{"formula": "Mn3Ni3As2", "sg": "R3m", "xc": "r2SCAN meta-GGA", "ρ [g/cc]": 7.13, "decomposition energy (negative if stable) [meV atom⁻¹]": 80, "crystal binding energy relative to isolated atoms [eV atom⁻¹]": 3.98, "D(EF) [per eV per atom]": 0.41}
{"formula": "KAgCrF6", "sg": "P2/m, No. 10", "xc": "r²SCAN+U", "net spin moment [μB per atom]": 0.00}
{"formula": "caesium hexafluorozirconate", "sg": "P-3m1, No. 164", "xc": "HSE06 hybrid DFT", "theoretical minimum direct band gap [eV]": 9.18}
{"formula": "GdTiAsO6", "sg": "P312, No. 149", "xc": "r²SCAN+U", "volume [Å^3/atom]": 11.9}
{"formula": "Ni9Sn", "sg": "Cmmm, No. 65", "xc": "r2SCAN meta-GGA", "volume [Å^3/atom]": 11.3}
{"formula": "Mn2PdO4", "sg": "P21/c", "xc": "r²SCAN+rVV10", "formation energy per atom [eV atom⁻¹]": -1.62}
{"formula": "Zn2AlSn7", "sg": "P-1, No. 2", "xc": "r2SCAN meta-GGA", "net spin moment [μB per atom]": 0.00}
{"formula": "Y2Pt2Bi", "sg": "P4/mbm, No. 127", "xc": "DFT (PBE)", "ρ [g/cc]": 11.16, "decomposition energy (negative if stable) [meV atom⁻¹]": 50, "crystal binding energy relative to isolated atoms [eV atom⁻¹]": 5.48, "D(EF) [per eV per atom]": 0.46}
{"formula": "cerium(III) carbonate fluoride", "sg": "P-62m, No. 189", "xc": "r2SCAN meta-GGA", "formation energy per atom [eV atom⁻¹]": -2.87}
{"formula": "Cu2Cd3Se4", "sg": "P-4m2, No. 115", "xc": "r²SCAN+rVV10", "formation energy per atom [eV atom⁻¹]": -0.45}
{"formula": "chalcopyrite MgSiN2", "sg": "I-42d", "xc": "DD-r²SCANH", "lowest direct band-to-band transition energy minus band gap in DD-r2SCANH [eV]": 0.22}
{"formula": "Sm2AgIn3", "sg": "P3m1, No. 156", "xc": "DFT (PBEsol)", "ΔE(f → empty bands) in the Hubbard-I limit [eV]": 5.8}
{"formula": "SrLaO2I", "sg": "Cmcm, No. 63", "xc": "DFT (PBE)", "formation energy per atom [eV atom⁻¹]": -2.81}
{"formula": "EuPtCd", "sg": "Pnma", "xc": "r2SCAN meta-GGA", "net spin moment [μB per atom]": 2.33}
{"formula": "LiSrSb", "sg": "Pnma, No. 62", "xc": "r²SCAN+rVV10", "formation energy per atom [eV atom⁻¹]": -1.14}
{"formula": "Ba2MnS3", "sg": "Pnma, No. 62", "measured": "ordered moment 3.38 μB (orthorhombic Pnma, single crystal, for Mn, 4 K, single-crystal neutron diffraction)", "xc": "r²SCAN+rVV10", "largest local moment [μ_B]": 4.09, "Js [T]": 0.00, "FM stabilisation energy against the most favourable competing order [meV per magnetic atom]": -51}
{"formula": "LiSrN", "sg": "P42/mmc, No. 131", "xc": "the RPA on formation and cohesion (on PBEsol's orbitals)", "formation energy in the random phase approximation [eV atom⁻¹]": -0.56, "RPA cohesive energy [eV atom⁻¹]": 3.16}
{"formula": "KWSbO6", "sg": "Ima2", "xc": "r2SCAN meta-GGA", "theoretical energy gap [eV]": 3.43}
{"formula": "lithium orthogermanate", "sg": "P-1, No. 2", "measured": "Li4GeO4 (Cmcm): volume 9.60 Å³/atom (diffraction)", "xc": "the RPA on the volume (on PBEsol's orbitals)", "RPA atomic volume [Å^3/atom]": 9.82}
{"formula": "Na2B3O", "sg": "I4/mmm, No. 139", "xc": "HSE06 hybrid DFT", "Heyd–Scuseria–Ernzerhof (HSE06) bulk modulus B [GPa]": 103, "HSE06 shear modulus G [GPa]": 58, "Young's modulus E from the HSE06 hybrid functional [GPa]": 145}
{"formula": "AgCuO2", "sg": "Pmna, No. 53", "xc": "DFT (PBE)", "net spin moment [μB per atom]": 0.00}
{"formula": "Sr4CaO5", "sg": "I4/m", "xc": "HSE06 hybrid DFT", "net spin moment [μB per atom]": 0.00}
{"formula": "Na6TiI8", "sg": "Fm-3m, No. 225", "xc": "r2SCAN meta-GGA", "volume [Å^3/atom]": 35.1}
{"formula": "MnMo2Cl12", "sg": "R-3", "xc": "r²SCAN+U+rVV10", "largest local moment [μ_B]": 4.46, "Js [T]": 0.00, "FM stabilisation energy against the most favourable competing order [meV per magnetic atom]": -2.6}
{"formula": "ZrTiB4", "sg": "Immm", "xc": "r2SCAN meta-GGA", "net spin moment [μB per atom]": 0.00}
{"formula": "Bi4CuCoO8", "sg": "P4/n, No. 85", "xc": "r²SCAN+U", "volume [Å^3/atom]": 15.3}
{"formula": "Li2CoCl4", "sg": "Cmmm, No. 65", "case": "double counting: following, kelvin: 600", "xc": "PBEsol+DMFT at 600 K, paramagnetic", "paramagnetic DFT+DMFT gap [eV]": 4.5, "maximum single-axis long-lived local moment of the paramagnetic phase from DMFT [μ_B]": 2.9, "largest instantaneous local magnetic moment along one axis from DMFT [μ_B]": 2.93}
{"formula": "3R-LaCuO2", "xc": "HSE06 hybrid DFT", "formation energy per atom [eV atom⁻¹]": -2.43}
{"formula": "SrNi(CN)2", "sg": "I41/amd", "xc": "r2SCAN meta-GGA", "volume [Å^3/atom]": 15.8}
{"formula": "KInSn2S6", "sg": "C2/m, No. 12", "xc": "r²SCAN+rVV10", "gravimetric O2 uptake in the first step [%]": 5.5}
{"formula": "chromic arsenite", "sg": "R-3, No. 148", "xc": "r²SCAN+rVV10", "incompressibility [GPa]": 49}
{"formula": "Ac3AgSnS7", "sg": "P63, No. 173", "xc": "HSE06 hybrid DFT", "theoretical minimum direct band gap [eV]": 3.29, "ρ [g/cc]": 6.10, "decomposition energy (negative if stable) [meV atom⁻¹]": -51}